Calculated properties

In experiments on unstrained GeO2 (P3121), the highest zone-centre phonon is 960 cm⁻¹ (Raman). PBE predicts that hexagonal GeO₂ (+2.4% biaxial strain in (0001), no Poisson relaxation) (remark: without LO-TO splitting) has a maximum zone-center phonon frequency (no LO-TO splitting) of 885 cm^-1. PET-OMat-S+D3(BJ) (machine-learned potential) gives In₄TeSe₂S in P3m1 (remark: without LO-TO splitting) a maximum zone-center phonon frequency (no LO-TO splitting) of 243 cm^-1. PET-OMat-S (machine-learned potential) gives Mg₄Bi₂BrCl in P2/m (remark: doubtful: the cells may differ in a second way, such as a distortion that only some of them made, so their differences needn't come from the stated change; without LO-TO splitting) a maximum zone-center phonon frequency (no LO-TO splitting) of 306 cm^-1. LDA predicts that AgAlTe2 in I-42d (remark: without LO-TO splitting) has a maximum zone-center phonon frequency (no LO-TO splitting) of 318 cm^-1. PBE predicts that NaP in P4/mmm (remark: without LO-TO splitting) has a maximum zone-center phonon frequency (no LO-TO splitting) of 272 cm^-1. PBE+D3(BJ) gives Be₂PI in P3m1 (cell parameters taken from Be₂AsI) (remark: without LO-TO splitting) a maximum zone-center phonon frequency (no LO-TO splitting) of 675 cm^-1. PBE+D3(BJ) gives WMoS₂Se₂ in P6̄m2 (biaxially strained by +0.5% in the (0001) plane) (remark: without LO-TO splitting) a maximum zone-center phonon frequency (no LO-TO splitting) of 421 cm^-1. MACE-MPA-0 (machine-learned potential) gives ScNiZn2 in Fm-3m (remark: without LO-TO splitting) a maximum zone-center phonon frequency (no LO-TO splitting) of 228 cm^-1. SevenNet-l3i5 (machine-learned potential) predicts that Pd₃Ni₃GeSi₂ in P6̄ (remark: without LO-TO splitting) has a maximum zone-center phonon frequency (no LO-TO splitting) of 350 cm^-1. PBEsol gives HfZrN₂ in P4/mmm (biaxially strained by +1% in the (001) plane) (remark: without LO-TO splitting) a maximum zone-center phonon frequency (no LO-TO splitting) of 520 cm^-1. PBE gives Sn₂AlTaO₆ in P4/mmm (remark: without LO-TO splitting) a maximum zone-center phonon frequency (no LO-TO splitting) of 719 cm^-1. When InN (F-43m) is measured, the highest zone-centre phonon is 457 cm⁻¹ (film, Raman scattering). SevenNet-0 (machine-learned potential) gives rock-salt InN in Fm3̄m (biaxially strained by +1.5% in the (001) plane) (remark: without LO-TO splitting) a maximum zone-center phonon frequency (no LO-TO splitting) of 340 cm^-1. When unstrained Cu2O (Pn-3m) is measured, the highest zone-centre phonon is 79 meV (Γ4- (Γ15-) mode). rigid-ion Morse (force field) predicts that cuprite Cu₂O (+2.4% biaxial strain in (110), no Poisson relaxation) (remark: without LO-TO splitting) has a maximum zone-center phonon frequency (no LO-TO splitting) of 613 cm^-1. r2SCAN gives CsCdF₃ in Pm3̄m (cell parameters taken from CsMgF₃) (remark: without LO-TO splitting) a maximum zone-center phonon frequency (no LO-TO splitting) of 587 cm^-1. PBE predicts that In₃GaP₄ in P4̄m2 (biaxially strained by +0.8% in the (001) plane) (remark: without LO-TO splitting) has a maximum zone-center phonon frequency (no LO-TO splitting) of 328 cm^-1. BLYP predicts that CdZnO₂ in P3m1 (remark: without LO-TO splitting) has a maximum zone-center phonon frequency (no LO-TO splitting) of 521 cm^-1.